First-principles data

Q: What does PBEsol give for NaCoBeH6 in P3m1, #156?
A: The formation energy from the elements is -0.2 eV per atom.

Q: What does linear response in PBEsol give for fluorite-type ScH2 in Fm-3m, #225?
A: The electron-phonon coupling constant λ is 0.24.

Task: estimate the r2SCAN+rVV10 result for BaGa2Te4 in I-4, #82.
Answer: formation energy from the elements -0.9 eV per atom

Task: estimate the r2SCAN result for Sr2TaSbO6 in C2/m, #12.
Answer: magnetization M 0.0 μB/atom

Task: estimate the r2SCAN result for C15 CaPt2.
Answer: ρph(300 K) along the best-conducting direction (r2SCAN) 24.82 uOhm cm

Q: What does r2SCAN+rVV10 give for LaNiSb in P63/mmc, #194?
A: The magnetization M is 0.0 μB/atom.

Q: What does HSE06 give for Cs2CrSnBr6 in P4/mmm, #123?
A: The computed direct gap Eg^dir is 1.29 eV.

Task: estimate the r2SCAN+rVV10, from the optical spectrum result for SrY4Se5 in R-3m.
Answer: Drude plasma frequency 3.99 eV

Task: estimate the phonons alone in r2SCAN, at 300 K result for YPd3H in P63/mmc.
Answer: r2SCAN electron mean free path at 300 K 30.8 nm

Q: What does Boltzmann equation in PET-MAD, on a structure that the potential relaxed and DFT didn't give for CsK2AuO2 in Pnnm (temperature: 300)?
A: The average phonon thermal conductivity at 300 K from Boltzmann transport with an ML potential is 0.79 W/(m K), the κL along the highest-κL direction (BTE, MLIP, 300 K) is 0.88 W/(m K), the κL along the lowest-κ direction at 300 K (MLIP, BTE) is 0.73 W/(m K), the anisotropy factor κ_lat(max)/κ_lat(min) at T = 300 K from the BTE with MLIP force constants is 1.20, the mean lattice contribution to the thermal conductivity at 300 K with all elements monoisotopic (Boltzmann equation, machine-learnt potential) is 0.79 W/(m K) and the average phonon linewidth as a percentage of frequency at 300 K from a BTE calculation with a machine learning potential (MLP) is 5.8 %.

Q: What does G0W0 with spin-orbit coupling give for Ca2SbI in R-3m, #166?
A: The computed bandgap energy is 2.2 eV.

Task: estimate the r2SCAN result for LaCuO3 in Pnma, #62.
Answer: mean atomic volume 12 Å^3/atom
Experimentally, LaCuO3 (P4/mmm) has a volume of 11.59 Å³/atom (diffraction).

Task: estimate the r2SCAN result for SrCaRh4 in F-43m.
Answer: mean atomic volume 18 Å^3/atom

Task: estimate the r2SCAN result for Li2Cd3SnSb4 in P4/mmm.
Answer: mean atomic volume 24 Å^3/atom

Task: estimate the r2SCAN result for ThAs2 in P4/nmm.
Answer: magnetization M 0.0 μB/atom

Q: What does r2SCAN give for L12 FePd3 in Pm-3m?
A: The density is 10.83 g/cm³, the E_hull (compound itself excluded from the hull) is 1 meV/atom, the atomisation energy per atom is 4.40 eV per atom and the electronic density of states at the Fermi level N(EF) is 0.46 per eV per atom.

Q: What does r2SCAN, of the electrons alone, at long wavelengths give for CsGeF3 in P21/m?
A: The optical refractive index is 1.523 and the Δn is 0.070.

Task: estimate the r2SCAN result for Ti3Te in Pm-3m, #221.
Answer: formation energy from the elements -0.3 eV per atom

Q: What does r2SCAN+rVV10 give for TlBiS2 in R3m?
A: The electron density-of-states effective mass is 0.20 mₑ, the minimum directional electron effective mass is 0.20 mₑ, the largest principal value of the conduction-band effective mass tensor is 0.26 mₑ, the energy of the next band above the CBM at the same k-point, relative to the CBM is 1.63 eV, the density of states effective mass of holes mdh is 0.30 mₑ and the smallest principal effective mass of holes is 0.27 mₑ.

Q: What does G0W0 from r2SCAN give for NaBa4B3P6 in Im-3m, #229 (start: r²SCAN)?
A: The lowest direct r2SCAN+G0W0 bandgap is 2.63 eV and the lowest direct bandgap relative to the fundamental bandgap (one-shot GW from r2SCAN) is 0.00 eV.

Task: estimate the r2SCAN result for ZrNSe in P-3m1, #164.
Answer: mean atomic volume 17 Å^3/atom

Q: What does r2SCAN give for ZnBe4Se5 in R3m, #160?
A: The mean atomic volume is 18 Å^3/atom.

Q: What does r2SCAN+rVV10 give for rock-salt ScSb in Fm-3m, #225?
A: The magnetization M is 0.0 μB/atom.

Q: What does anisotropic Eliashberg theory in PBEsol give for MgCuSn in F-43m, #216?
A: The anisotropic Eliashberg Tc is 0.0 K.